V2NbN3 in P-6 by DFT (PBEsol) -> atomic volume 10 Å³/atom
Au8S in Immm, started as Imm2 by DFT (PBEsol) -> ρ 15.82 g/cm³, nearest-neighbor distance averaged over all atoms 2.510 Å, lattice parameter a 5.799 Å, b-axis lattice constant 7.316 Å, c lattice constant 7.953 Å, minimum pair distance r_min around Au sites 2.352 Å
hcp Ru in P63/mmc by PBE+rVV10L -> atomic volume 14 Å³/atom [lab value: volume = 13.57 Å³/atom (diffraction)]
stannite-type CuZn2GaS4, +0.75% uniaxial strain along [001] by PET-OMat-S (machine-learned potential) -> strain energy E_s 0.216 meV/atom, σ (uniaxial, tension positive) 0.462 GPa
WMoS2Se2 in Cm, +3.6% uniaxial strain along [001] by PBE+D3(BJ) (remark: doubtful) -> electron effective mass 0.71 m₀
InAlPAs in R3m, +3% biaxial strain in the (0001) plane by PET-OMat-S (machine-learned potential) -> atomic volume 26 Å³/atom
Ge2SbScSe5, sheet, -2% biaxial strain in its plane by DFT (PBEsol) (remark: doubtful) -> ionization potential 4.5 eV
Ti2CN in R-3m by SevenNet-l3i5 (machine-learned potential) -> atomic volume 10 Å³/atom
HfS2 in P63mc by hybrid DFT (HSE06) -> calculated E_g (direct) 2.772 eV
V3W4N7 in P3m1, -1.6% uniaxial strain along [0001] by DFT (PBEsol) -> atomic volume 9 Å³/atom
Sb2Te3 in R-3m by PBEsol+D3(BJ) (remark: without LO-TO splitting) -> maximum zone-center phonon frequency (no LO-TO splitting) 175 cm^-1 [lab value: highest zone-centre phonon = 166.4 cm⁻¹ (Raman)]
InGaAl2Se6 in Cm, +1.2% biaxial strain in the (001) plane by PET-MAD-S 1.6+D3(BJ) (machine-learned potential) -> atomic volume 28 Å³/atom
hexagonal-diamond Ge in P63/mmc, -2% biaxial strain in the (0001) plane by PET-OMat-S (machine-learned potential) (remark: without LO-TO splitting) -> maximum zone-center phonon frequency (no LO-TO splitting) 290 cm^-1 [lab value: unstrained Ge (4-layer polytype, P63/mmc): highest zone-centre phonon = 299 cm⁻¹ (powder, Raman)]
SnGeS2Se2, atomically thin sheet by DFT (r2SCAN) (remark: doubtful) -> CBM depth below vacuum 5.7 eV
SnO2 in P42/nmc by hybrid DFT (HSE06) -> calculated E_g 2.2 eV [lab value: SnO2 (P42/mnm): band gap = 3.6 eV (n-type)]
ZrSnSe3Te, atomically thin sheet by DFT (PBEsol) -> lowest zone-centre optic mode frequency (negative when imaginary) 47.16 cm^-1